As measured, TlBr (Pm-3m) has a zone-centre TO phonon of 43 cm⁻¹ (infrared reflectivity oscillator fit). We ran optB88-vdW on CsCl-type TlBr in Pm-3m (remark: without LO-TO splitting) and found that its highest zone-center phonon is 41 cm-1.
Experimentally, KTiO(AsO4) (Pna21) has a volume of 14.57 Å³/atom (diffraction). We ran B3LYP on KTA (potassium titanyl arsenate) and found that its volume is 15.0 Å³/atom.
We ran HSE06 on Cs2Sb in Pnma, #62 (remark: it relaxed far from the starting structure) and found that its calculated band gap is 0.69 eV.
When lithium strontium aluminum fluoride (LiSAF) is calculated with r2SCAN+D4, the formation energy is -3.89 eV/atom.
Experimentally, Cu6Sn5 (C2/c) has a = 11.022, b = 7.282, c = 9.827 Å (on the paper's own axes). We ran PBE0 on Cu6Sn5 in C2/c and found that its lattice constant a is 11.064 Å, its lattice constant b is 7.286 Å, its lattice constant c is 9.876 Å and its cell angle β is 98.80 degrees.
We ran PBE on chalcopyrite ZGP and found that its elastic constant C33 is 119 GPa, its elastic constant C44 is 62.8 GPa and its elastic constant C66 is 61.8 GPa.
When hexagonal yttrium indium oxide in P6_3cm, #185 is calculated with HSEsol, the electronic permittivity is 3.82.
Measurements on ZnCr2S4 (Fd-3m) find a = 9.988 Å (spinel). We ran vdW-DF-cx on spinel zinc thiochromite in Fd-3m, #227 and found that its lattice constant a is 9.899 Å.
In experiments on ZnSb (Pbca), the Debye temperature is 248 K (orthorhombic ZnSb, single crystal, calorimetric, heat capacity). When orthorhombic ZnSb in Pbca is calculated with B3LYP, the Debye temperature is 248 K.
When GaVCo2 (Fm-3m) is measured, a = 5.786 Å (L2_1). We ran OFR2 on Heusler GaVCo2 and found that its lattice constant a is 5.691 Å.
In experiments on SrH2 (Pnma), the volume is 14.93 Å³/atom (293 K, diffraction). We ran OFR2 on cotunnite-type strontium hydride and found that its volume is 14.4 Å³/atom.
Measurements on ZnDyCsTe3 (Cmcm) find a = 4.384, b = 16.709, c = 11.619 Å (153 K, diffraction, on the paper's own axes). We ran r2SCANh on ZnDyCsTe3 in Cmcm, #63 and found that its lattice constant a is 4.415 Å, its lattice constant b is 17.088 Å and its lattice constant c is 11.689 Å.
When CsH (Fm-3m) is measured, the bulk modulus is 8 GPa (powder, high-pressure X-ray diffraction). We ran optB86b-vdW on rock-salt cesium hydride and found that its bulk modulus is 11 GPa.
Experiment gives LiZnN (F-43m) a band gap of 1.91 eV (at an unstated temperature). We ran G0W0@HSE06 on half-Heusler lithium zinc nitride (at the r²SCAN equilibrium geometry) and found that its calculated least direct gap is 2.37 eV.
When tetravanadium heptoxide (V4O7) in P-1, #2 is calculated with r2SCANh, the magnetic moment is 0.55 μB/atom.
In the lab, W (Im-3m) shows a volume of 15.85 Å³/atom (298 K, diffraction). We ran vdW-DF2 on tungsten (W) and found that its volume is 17.0 Å³/atom.